First-principles data

Formula  Symmetry  Case  Functional  Remark  Calculated VBM–CBM gap [eV]  experimental value
In2NP  P3m1  (11-20) facet, film thickness 7.8 Å  r2SCAN+D3(BJ)  -  0.84  -
Ga2PSb  R3m  (11-20) facet, film thickness 4.1 Å  DFT (PBE)  -  1.44  -
GaSb  -  (1 1 0) facet, film thickness 8.6 Å  HSE06@PBE  -  1.06  bulk GaSb (F-43m): band gap = 0.67 eV
HfOTe  P3m1  (11-20) facet, film thickness 8.8 Å  r2SCAN meta-GGA  -  1.38  -
Sr2PdZnSi6  Cm  (0 1 0) facet, film thickness 8.8 Å  DFT (PBE)  -  0.00  -
HfO2  Pca21  (100) surface, 10.5 Å film  HSE06@PBE  -  5.95  bulk HfO2 (phase not stated): band gap = 5.9 eV
Cs2HgTe2  Pbam  -  PBE+D3(BJ)  -  1.82  -
CdHgSSe  R3m  -  HSE06+D3(BJ)  -  0.69  -
NaAg3Li4S4  P-43m  -  DFT (PBE)  -  1.05  -
CoNi2Fe  P4/mmm  -  DFT (PBEsol)  -  0.00  -
In2AlSb3  P3m1  -  r2SCAN meta-GGA  -  0.54  -
W2S3Se  Pm  freestanding sheet, 1-layer-thick film  PBE+D3(BJ)  -  1.82  -
GaAl2P3  I-4m2  (1 0 0) facet, film thickness 7.8 Å  PBE+D3  -  1.36  -
GaAl3P3As  Cm  -  DFT-LDA  -  1.33  -
Cd8Te3SSe4  R3m  -  PBE0@PBE  -  1.77  -
TiCrSi2  Imm2  (1 0 0) facet, film thickness 5.9 Å  DFT (PBEsol)  doubtful  0.00  -
ZrSn2S6  -  freestanding sheet  HSEsol  -  1.80  -
tetragonal LiInO2  -  (1 0 0) facet, film thickness 4.3 Å  HSE06@PBE  -  3.20  bulk LiInO2 (tetragonal, I41/amd): band gap = 4.0 eV (powder, UV-vis diffuse reflectance)
WSSe  P-3m1  -  HSE06@PBE  -  1.16  WSSe (P3m1): optical gap = 1.84 eV (film, 1 layer, photoluminescence band centre)
AlN  F-43m  -  PBE+D3(BJ)  -  3.31  band gap = 5.4 eV (zincblende, indirect)
K2S  Fm-3m  -  PBE+D3  -  2.63  -
Al2AsSb  P3m1  (11-20) surface, 4.2 Å film  DFT (PBE)  -  1.70  -
ZrSnS4  P2/m  freestanding sheet, 3-layer  HSE06 hybrid DFT  -  0.95  -
CdCl2  R-3m  freestanding sheet, 1-layer-thick film  LAK  -  4.91  bulk CdCl2 (R-3m): band gap = 6.4 eV (single crystal, near-normal-incidence reflectance)
LiYNCl  R3m  (11-20) facet, film thickness 7.0 Å  HSE06@PBE  -  2.89  -
Sn2Ge3S7Se3  -  freestanding sheet  HSE03  -  0.97  -
Cu2CdSnTe2S2  Fmm2  -  HSE06 hybrid DFT  -  0.53  -
Cd2ZnTe3  Imm2  -  HSE06@PBE  -  1.63  -
GaN  -  (10-10) facet, film thickness 5.6 Å  HSE06@PBE  -  2.94  bulk GaN (hexagonal, P63mc): band gap = 3.44 eV (298 K)
GeSb  Fm-3m  (0 0 1) facet, film thickness 5.7 Å  optB88-vdW  -  0.00  -
InGaAl2O6  R3  -  LAK  -  4.11  -
LaGe2TaO8  I-4m2  -  HSE06@PBE  -  4.83  -